First-principles data

trigonal ordered Mg<sub>0.25</sub>Zn<sub>0.75</sub>O (P3m1, trigonal) (-1% biaxial strain in the (0001) plane) was studied in DFT (r2SCAN), where its hole effective mass (harmonic mean over directions) equals 0.784 m_e, its strain energy equals 1.740 meV per atom and its half-trace of the in-plane stress tensor (compression negative) equals -2.274 GPa. Within DFT (PBEsol), monoclinic Nb1 O8 Ta1 Y2 (C2, monoclinic) (+0.75% uniaxial strain along [001]) is found to have an a-axis length of 6.983 Å, a lattice parameter b of 10.88 Å, a lattice constant c of 5.084 Å, a density of 6.623 g/cm^3, a mean distance to the closest neighbouring atom of 1.957 Å and a d<sub>min</sub>(O–first shell) of 1.851 Å. cubic nickel (Fm-3m, cubic) was studied in DFT (PBEsol), where its electronic density of states near the Fermi level (within about 0.2 eV) equals 1.639 states/eV per atom, its mean Fermi velocity ⟨v<sub>F</sub>⟩ equals 2.886 10⁵ m/s, its DOS spin polarization near E<sub>F</sub> equals -79.87 %, its arithmetic mean of the Voigt and Reuss shear moduli equals 110.7 GPa, its Hill-averaged Young's modulus equals 286.5 GPa and its single-crystal elastic constant C11 equals 323.4 GPa. When Ni (Fm-3m) is measured, the shear modulus is 76 GPa (fcc), the Young's modulus is 210 GPa (approximate) and the C11 is 248.1 GPa (single crystal, 300 K). Within DFT (PBEsol), rhombohedral Li7 O6 Sb1 (R3, rhombohedral) (+3.6% shear strain between [1-100] and [11-20]) is found to have an electron effective mass of 0.65 m_e. cubic Cu1 In2 (Fm-3m, cubic) (on the lattice of AuIn2) was studied in DFT (LDA), where its calculated band gap equals 0.00 eV. SnBr2 (Pnma) (-3.6% biaxial strain in the (001) plane) was studied in GLLB-SC, where its hole effective mass (harmonic mean over directions) equals 1.079 m_e. tetragonal Ga1 N3 Sc2 (I4/mmm, tetragonal) was studied in DFT (LDA), where its wavenumber of the lowest-lying optical phonon at the Brillouin zone centre (negative if imaginary) equals 70.01 cm^-1. Within PBE+D3(BJ), rhombohedral ordered GaTe<sub>0.5</sub>Se<sub>0.5</sub> (R3m, rhombohedral) is found to have an electron effective mass of 0.10 m_e. rhombohedral ordered Sc<sub>0.5</sub>In<sub>0.5</sub>N (R-3m, rhombohedral) was studied in PET-OMat-S (machine-learned potential), where its single-crystal elastic constant C44 equals 74.32 GPa. monoclinic ordered Mg<sub>0.5</sub>Zn<sub>0.5</sub>Cl<sub>2</sub> (P2/m, monoclinic) was studied in PBEsol+D3 (remark: without LO-TO splitting), where its highest-frequency Γ mode without LO–TO splitting equals 357 cm^-1. orthorhombic Ba1 Cu1 Eu1 Si3 (Fddd, orthorhombic) was studied in PBE+U, where its magnetic moment per atom equals 0.00 μB/atom. 8H-silicon carbide (P6<sub>3</sub>mc, hexagonal) (-1.5% uniaxial strain along [0001]) was studied in DFT (LDA), where its calculated direct gap E<sub>g</sub>,dir equals 2.817 eV. Measurements on unstrained SiC (cubic, F-43m) find a smallest direct gap of 6.0 eV (300 K).